First-principles data

In the lab, ZrO2 (phase not stated) shows an electron affinity of 2.07 eV.
Task: estimate the r2SCAN result for the (100) surface of ZrO2 (space group Pca21) (5.2 Å film).
Answer: electron affinity χ 3.42 eV

Task: estimate the HSE06@PBE result for the perovskite barium zirconium sulfide(100) surface (thickness t = 14.2 Å).
Answer: electron affinity χ 4.28 eV

When KCl (Fm-3m) is measured, the electron affinity is 0.38 eV (single crystal, additively coloured crystal with K colloids, 300-450 C, assuming metal work function 2.2 eV, electronic conductivity temperature dependence).
Q: What does PBE+D3 give for the (001) facet of KCl (potassium chloride) (thickness t = 15.6 Å)?
A: The electron affinity χ is 1.15 eV.

Task: estimate the rev-vdW-DF2 result for the (010) surface of orthorhombic MgSiN2 (space group Pna21) (6.5 Å film).
Answer: electron affinity χ 3.04 eV

Q: What does HSE06 give for the orthorhombic Sr2PdO3(010) surface (space group Immm) (thickness t = 4.0 Å)?
A: The electron affinity χ is 2.15 eV.

Q: What does LDA give for a nanosheet of monoclinic BiBr3 (bismuth tribromide) (space group C2/m) (1-layer-thick film)?
A: The electron affinity χ is 4.22 eV.

Q: What does HSE06 give for a nanosheet of rhombohedral bismuth triselenide (2L)?
A: The electron affinity χ is 4.98 eV.

Task: estimate the LDA result for the orthorhombic CdHgZnTe3(010) surface (space group Imm2) (thickness t = 9.0 Å).
Answer: electron affinity χ 4.07 eV

Q: What does PBEsol give for a nanosheet of Bi2GaSbS6 (remark: doubtful)?
A: The electron affinity χ is 5.06 eV.

As measured, HfO2 (phase not stated) has an electron affinity of 2.7 eV.
Q: What does revTPSS give for the rutile hafnium dioxide(001) surface (space group P42/mnm) (thickness t = 8.0 Å)?
A: The electron affinity χ is 1.73 eV.

Q: What does LDA give for a sheet of SnPtS4 (space group C2/m) (1 layer)?
A: The electron affinity χ is 5.16 eV.

As measured, GaSe (phase not stated) has an electron affinity of 3.35 eV.
Task: estimate the LDA result for a nanosheet of beta-gallium(II) selenide (3L).
Answer: electron affinity χ 4.48 eV

Q: What does HSE06@PBE give for the (100) surface of SnGeO4 (space group P-421m) (9.2 Å film)?
A: The electron affinity χ is 6.07 eV.

In the lab, TiO2 (phase not stated) shows an electron affinity of 3.9 eV.
Q: What does PBE give for the (010) facet of brookite (titania) (thickness t = 13.9 Å)?
A: The electron affinity χ is 5.45 eV.

Task: estimate the LDA result for a nanosheet of hexagonal InS (indium monosulfide) (space group P63/mmc) (1-layer-thick film).
Answer: electron affinity χ 4.72 eV

Task: estimate the LDA result for the 2H-aluminium phosphide(10-10) surface (thickness t = 16.7 Å).
Answer: electron affinity χ 4.06 eV

In experiments on InSe (layered, R3m), the electron affinity is 4.45 eV (few layers).
Q: What does PBE+D3(BJ) give for a nanosheet of monoclinic indium monoselenide (4L)?
A: The electron affinity χ is 4.19 eV.

Task: estimate the HSE06@PBE result for the monoclinic AlBN2(010) surface (space group Cm) (thickness t = 4.0 Å).
Answer: electron affinity χ 3.21 eV

Task: estimate the HSE06 result for a sheet of HfZrS4.
Answer: electron affinity χ 5.01 eV

Q: What does PBE give for the trigonal LiBSe2(11-20) surface (space group P3m1) (thickness t = 5.3 Å)?
A: The electron affinity χ is 3.98 eV.

Task: estimate the PBEsol result for the orthorhombic ordered Ge0.25Si0.75(010) surface (space group Imm2) (6.4-Å-thick slab passivated with hydrogen).
Answer: electron affinity χ 3.62 eV

Q: What does PBE give for the (100) surface of PbSbO2Cl (space group Cmcm) (8.5 Å film)?
A: The electron affinity χ is 4.41 eV.

In the lab, Nb2O5 (phase not stated) shows an electron affinity of 4.33 eV.
Task: estimate the PBEsol result for the (010) facet of orthorhombic Nb2O5 (niobia) (space group Pmmn) (thickness t = 6.4 Å).
Answer: electron affinity χ 3.99 eV

Task: estimate the LDA result for a nanosheet of MgNSe3.
Answer: electron affinity χ 5.59 eV

Q: What does LDA give for a nanosheet of hexagonal PbBr2 (lead dibromide) (space group P63mc) (1-layer-thick film)?
A: The electron affinity χ is 4.46 eV.

Q: What does LDA give for the trirutile magnesium tantalate(100) surface (thickness t = 4.7 Å)?
A: The electron affinity χ is 5.07 eV.

Task: estimate the PBEsol result for the (001) facet of Ge (germanium) (21.3-Å-thick slab passivated with hydrogen).
Answer: electron affinity χ 3.90 eV

Q: What does r2SCAN give for the (100) surface of NaCuSe (space group P4/nmm) (8.1 Å film)?
A: The electron affinity χ is 2.82 eV.

When Na3Sb (P63/mmc) is measured, the electron affinity is 2.1 eV.
Q: What does HSE06 give for the hexagonal sodium antimonide(0001) surface (space group P63/mmc) (thickness t = 18.9 Å)?
A: The electron affinity χ is 2.07 eV.

Q: What does revPBE give for the (111) facet of cubic Cs2SnCl6 (cesium hexachlorostannate(IV)) (space group Fm-3m) (thickness t = 5.8 Å)?
A: The electron affinity χ is 3.67 eV.

In the lab, GaN (P63mc) shows an electron affinity of 4.1 eV.
Q: What does HSE06@PBE give for the zinc-blende gallium(III) nitride(110) surface (space group F-43m) (thickness t = 9.7 Å)?
A: The electron affinity χ is 4.02 eV.

Task: estimate the PBE+D3(BJ) result for a nanosheet of t-barium tetrafluorostannate (1-layer-thick film).
Answer: electron affinity χ 1.41 eV